Q: What does OFR2 give for Ag5In (space group P4/mmm)?
A: The volume is 18 Å³/atom.

Q: What does DFT (r2SCAN) give for orthorhombic WB (+1% uniaxial deformation along [001])?
A: The volume is 10 Å³/atom.
In experiments on unstrained WB (I41/amd), the volume is 10.27 Å³/atom (diffraction).

Q: What does SevenNet-0 (machine-learned potential) give for ordered BaGa0.5Al3.5 (space group P-4m2, no. 115)?
A: The volume is 24 Å³/atom.

Task: estimate the LAK result for Pt2PdGa (space group P4/mmm, no. 123).
Answer: volume 16 Å³/atom

Q: What does hybrid DFT (HSE06) give for NbCd3 (space group Pm-3m)?
A: The volume is 20 Å³/atom.
As measured, it has a volume of 18.72 Å³/atom (diffraction).

Task: estimate the PET-OMat-S (machine-learned potential) result for Mg2Pb5S4Se3 (space group R3m, no. 160).
Answer: volume 26 Å³/atom

Q: What does DFT (r2SCAN) give for SrCdSi (space group I-4m2, no. 119)?
A: The volume is 27 Å³/atom.

Q: What does DFT (LDA) give for GaB2As3 (space group I-4m2, no. 119)?
A: The volume is 16 Å³/atom.